First-principles data

r2SCAN run on ClF5Si2 [I4mm] finished: hole effective mass (harmonic mean over directions) = 3.517 m₀
WC run on GeHf2Sb2Si [P-4m2] finished: volume = 20.2 Å³/atom
PBEsol run on LaZn2Ge2 [C2/m] finished: bulk modulus B = 82 GPa
PBEsol+D3(BJ) run on AgAl3As2Te2 [P-4m2] finished: volume = 25.5 Å³/atom
mBEEF run on zinc blende aluminum nitride, +3% (001) biaxial strain finished: volume = 10.6 Å³/atom; vs experiment: unstrained AlN (P63mc): volume 10.43 Å³/atom (diffraction)
MACE-MPA-0 (machine-learned potential) run on Cu2O3Sr [Pmmn], [001] axis strained by -1.5%, remaining dimensions unchanged finished: E(ε) − E(0) = 0.964 meV atom⁻¹, uniaxial normal stress (compression negative) = -1.518 GPa
HSE06 run on hexagonal close-packed rubidium finished: computed energy band gap = 0.00 eV; vs experiment: Rb (phase not stated): band gap 0 eV (a metal, no gap)
PBEsol run on Ta7Ir [I4/mmm] finished: lowest Γ-point phonon frequency excluding acoustic modes (imaginary reported as negative) = 112.2 cm^-1
PET-OMAD-S (machine-learned potential) run on CuNV2Zr [P4/mmm], same cell size and shape as ZrTi2CuN (remark: without LO-TO splitting) finished: top zone-centre optical mode = 642 cm^-1
MACE-MPA-0 (machine-learned potential) run on Sc2Te [P4/nmm] (remark: without LO-TO splitting) finished: top zone-centre optical mode = 203 cm^-1
r2SCAN run on AcAg2BSe4 [I222] finished: heat of formation = -0.86 eV/atom
HSE06 run on monoclinic silver carbonate, -1.5% (010) biaxial strain (remark: doubtful: it relaxed to a cell whose proportions differ from the given one's by over 8%) finished: computed energy band gap = 1.97 eV; vs experiment: unstrained Ag2CO3 (monoclinic, P21/m): band gap 2.5 eV